BaCuAl3 in I4mm by r²SCAN+SOC => calculated energy band gap 0.00 eV
Ba2ScSbO6 in Fm-3m by evGW@r²SCAN => calculated energy band gap 6.59 eV; vs experiment: band gap 4.2 eV (powder, diffuse reflectance)